Calculated properties

HfTiGe₂ in Amm2, #38
functional: MS2
remark: doubtful: it includes the strain energy of another functional's geometry
enthalpy of formation: -0.53 eV/atom

Ta₂AsP in Imm2, #44
functional: SevenNet-0 (machine-learned potential)
enthalpy of formation: -0.68 eV/atom

CaFeO2 in P4/mmm
functional: revPBE
remark: doubtful: it includes the strain energy of another functional's geometry
enthalpy of formation: -1.78 eV/atom

Ni₂BC in Pmma, #51, 1 + 1 superlattice
functional: DFT-PBEsol
enthalpy of formation: 0.24 eV/atom

NbMoSe₂S₂ in Pm, #6, 2 + 2 superlattice
functional: r2SCAN+D3(BJ)
enthalpy of formation: -1.00 eV/atom

In₂PSb in R3m, #160
functional: AM05
enthalpy of formation: -0.11 eV/atom

ZrNbN₂ in P6̄m2, #187
functional: DFT-PBE
enthalpy of formation: -1.40 eV/atom

SrCaFe₂O₄ in P4/mmm, #123, 1 + 1 superlattice
functional: DFT-PBEsol
enthalpy of formation: -2.07 eV/atom

GeNbCSn in P3m1, #156
functional: WC
remark: doubtful: it includes the strain energy of another functional's geometry
enthalpy of formation: 0.62 eV/atom

NaCl
functional: DFT-PBE
remark: doubtful: it includes the strain energy of another functional's geometry
enthalpy of formation: -2.06 eV/atom
lab value: formation enthalpy = -411 kJ/mol (298 K, thermochemical table)

ZrTiCl₂F₂ in P3̄m1, #164, 2 + 2 superlattice
functional: SevenNet-l3i5 (machine-learned potential)
enthalpy of formation: -1.92 eV/atom

TaWMo in Fmm2, #42
functional: DFT-PBE
remark: doubtful: it includes the strain energy of another functional's geometry
enthalpy of formation: -0.05 eV/atom

Na₂TaNbO₆ in Pmm2, #25, 2 + 2 superlattice
functional: SevenNet-0+D3(BJ) (machine-learned potential)
enthalpy of formation: -2.59 eV/atom

ZrTaCP in P4/mmm, #123
functional: LAK
remark: doubtful: it includes the strain energy of another functional's geometry
enthalpy of formation: -0.49 eV/atom

AgCu₂Sn in P3m1, #156
functional: PBE+D3(BJ)+SOC
remark: doubtful: it includes the strain energy of another functional's geometry
enthalpy of formation: 0.23 eV/atom

SnGe₃Se₂S₂ in Pm, #6, 2 + 2 superlattice
functional: DFT (LDA)
remark: doubtful: it includes the strain energy of another functional's geometry
enthalpy of formation: -0.32 eV/atom

NbSiC₂ in P6₃mc, #186
functional: WC
remark: doubtful: it includes the strain energy of another functional's geometry
enthalpy of formation: 0.10 eV/atom

MnCdPI in P3m1, #156
functional: r2SCAN+rVV10
remark: doubtful: it includes the strain energy of another functional's geometry
enthalpy of formation: -0.32 eV/atom

Ti₂PdPtGeSi in Pmm2, #25, 1 + 1 superlattice
functional: DFT-PBE
enthalpy of formation: -0.76 eV/atom

Ru₄Zn₂SnGe in P4/mmm, #123, 3 + 3 superlattice
functional: PET-OMat-S (machine-learned potential)
enthalpy of formation: -0.01 eV/atom

LaScNb₂O₈ in Cm, #8
functional: SevenNet-l3i5 (machine-learned potential)
enthalpy of formation: -2.96 eV/atom

TaNbPb₂S₄ in P6̄m2, #187, 1 + 1 superlattice
functional: SCAN
remark: doubtful: it includes the strain energy of another functional's geometry
enthalpy of formation: -0.99 eV/atom

SrPbBiTaO6 in Cm, 1 + 1 superlattice
functional: DFT-PBEsol
enthalpy of formation: -2.09 eV/atom

vacancy-ordered double perovskite Cs2SnBr6 in Fm-3m
functional: DFT-r2SCAN
enthalpy of formation: -1.57 eV/atom

CuNiMnIn in P4/nmm, #129, 1 + 1 superlattice
functional: PET-OMat-S (machine-learned potential)
enthalpy of formation: -0.02 eV/atom

Ge₂SSe in Pmc2₁, #26
functional: DFT (LDA)
remark: doubtful: it includes the strain energy of another functional's geometry
enthalpy of formation: -0.25 eV/atom

Ge₂SnSiO₈ in P1, #1, 2 + 2 superlattice
functional: DFT-PBE
remark: doubtful: it includes the strain energy of another functional's geometry
enthalpy of formation: -1.79 eV/atom

Mg4S2TeSe in R3m, 1 + 1 superlattice
functional: PBEsol+D3
remark: doubtful: it includes the strain energy of another functional's geometry
enthalpy of formation: -1.22 eV/atom

Mo₂NiAg in Pmm2, #25
functional: DFT-PBE
enthalpy of formation: 0.34 eV/atom

Pt₂NiPdSi₄ in Pm, #6, 1 + 1 superlattice
functional: MACE-MPA-0 (machine-learned potential)
enthalpy of formation: -0.59 eV/atom

Hf₂GeSiO₈ in Cmmm, #65
functional: DFT-r2SCAN
enthalpy of formation: -3.01 eV/atom

Ca4P2O in I4/mmm
functional: MACE-MPA-0 (machine-learned potential)
enthalpy of formation: -1.71 eV/atom